First-principles data

formula & space group & system & method & remark & result & lab value \\
\hline
Ba5Bi2OSe & P4/mmm, No. 123 & - & MACE-MPA-0 (machine-learned potential) & without LO-TO splitting & maximum zone-center phonon frequency (no LO-TO splitting) 158 cm^-1 & - \\
HgCd3SeTe3 & P3m1, No. 156 & - & PET-OMat-S (machine-learned potential) & - & lowest zone-center optical phonon frequency (negative if imaginary) 21.42 cm^-1 & - \\
In5Sb3Te3 & Pmm2, No. 25 & - & DFT (PBEsol) & - & atomic volume 35.5 A^3/atom & - \\
Ga3BN3As & P3m1 & - & r2SCAN+SOC & - & atomic volume 12.0 A^3/atom & - \\
HgSb2S2Cl2 & C2/m, No. 12 & same cell size and shape as HgSb2Se2Cl2 & DD-r2SCANH & - & theoretical E_gap 1.98 eV & - \\
hexagonal lanthanum oxide & - & shear strain of +1.2% between the [0001] and [11-20] directions & DFT (PBEsol) & without LO-TO splitting & maximum zone-center phonon frequency (no LO-TO splitting) 439 cm^-1 & unstrained La2O3 (P-3m1): highest zone-centre phonon = 408 cm⁻¹ (single crystal, Raman spectroscopy) \\
HfV2O4 & I41/amd & - & rVV10 & - & highest spin magnetic moment among all atomic sites 2.083 Bohr magnetons & - \\
In3Al2GaP6 & C2/m, No. 12 & - & DFT (PBEsol) & - & atomic volume 18.2 A^3/atom & - \\
AgAl4Si & I41/amd, No. 141 & - & LAK & doubtful: it includes the strain energy of another functional's geometry & formation energy per atom 0.19 eV per atom & - \\
Al5PBi2Sb2 & Imm2 & - & PET-OMat-S (machine-learned potential) & - & lowest zone-center optical phonon frequency (negative if imaginary) 39.94 cm^-1 & - \\
C2BrNO & P-1 & - & r2SCAN+D3(BJ)-ATM & - & atomic volume 19.1 A^3/atom & - \\
Ba2In2O5 & P4/mmm & - & DFT (PBEsol) & - & shear modulus (VRH average) 28.73 GPa; Hill Young's modulus E_H 78.97 GPa; elastic stiffness c11 160.1 GPa; elastic stiffness c12 151.4 GPa; elastic stiffness c13 59.08 GPa & - \\
Mg3Y6Cu2Ni & Cmmm, No. 65 & - & PET-OMat-S (machine-learned potential) & - & lowest zone-center optical phonon frequency (negative if imaginary) 66.29 cm^-1 & - \\
Ge2Si & I-4m2, No. 119 & - & AK13 & - & theoretical minimum direct energy gap 1.380 eV & - \\
Hf2TiS6 & P-3m1, No. 164 & - & MACE-MPA-0+D3(BJ) (machine-learned potential) & - & lowest zone-center optical phonon frequency (negative if imaginary) 19.46 cm^-1 & - \\
KCl2 & I4/mmm, No. 139 & - & DFT (PBEsol) & without LO-TO splitting & maximum zone-center phonon frequency (no LO-TO splitting) 373 cm^-1 & - \\